Simulation summary

full-Heusler Ru₂VGe by vdW-DF2 => spin moment per V atom 0.99 μ_B
rutile MgF2 (P42/mnm) by r2SCAN => elastic modulus C33 208 GPa, elastic modulus C44 56.6 GPa, elastic modulus C66 102 GPa; vs experimental value: C33 = 199 GPa (tetragonal, single crystal, 298 K), C44 = 55.2 GPa (single crystal, 298 K, ultrasonic pulse), C66 = 95.7 GPa (sellaite, single crystal)
alpha-As2Te3 (C2/m) by r2SCAN+D3 => elastic modulus C33 42.5 GPa, elastic modulus C44 35.7 GPa, elastic modulus C66 10.7 GPa
A15 Cr₃Ga by rVV10 => spin moment per Cr atom 0.00 μ_B
YNiAl2 (Cmcm) by PET-OMATPES (a learned potential that was trained on r2SCAN), at its own relaxed structure and not DFT's => cell volume per atom 17.7 Å³/atom
SrMgSnSe4 (Fdd2) by HSE06+D3 => formation energy per atom -1.27 eV per atom
rocksalt praseodymium arsenide by r2SCAN+D3 => cell volume per atom 27.9 Å³/atom; vs experimental value: volume = 26.96 Å³/atom (diffraction)
zinc-blende AlP (F-43m) by revPBE => longitudinal sound velocity 7.91 km s⁻¹, v_T 4.54 km s⁻¹, T_Debye 538 K; vs experimental value: Debye temperature = 687 K (300 K)
dolomite CaMg(CO3)2 (R-3), on the r2SCAN structure by RPA => binding energy per atom relative to free atoms 5.53 eV per atom
neodymium(III) telluride (Nd₂Te₃) (Pnma) by B3LYP => formation energy per atom -1.72 eV per atom; vs experimental value: Nd2Te3 (phase not stated): formation enthalpy = -190 kcal/mol (298 K)
Ba(N3)2 (P21/m) by BLYP => ε_∞ 2.88
gamma-Ni₃₁Si₁₂ by AM05 => unit-cell parameter a 6.589 Å, unit cell dimension c 12.108 Å; vs experimental value: a = 6.671 Å (trigonal P321, diffraction)
strontiofluorite (strontium fluoride) by HSE06 (remark: of the electrons alone, at long wavelengths) => refractive index n 1.45, birefringence Δn 0.000; vs experimental value: refractive index = 1.438 (at 538 nm)
RbY(TeO3)2 (Pnma), on the r2SCAN structure by HSE06 => calculated VBM–CBM gap 4.29 eV
chlorargyrite (silver chloride) by r2SCAN => calculated minimum direct band gap 3.56 eV; vs experimental value: smallest direct gap = 5.1 eV (roughly, at an unstated temperature, from the absorption edge)
K2FeGe3Se8 (P21) by HSE06 => cell volume per atom 31.0 Å³/atom; vs experimental value: volume = 28.22 Å³/atom (153 K, diffraction)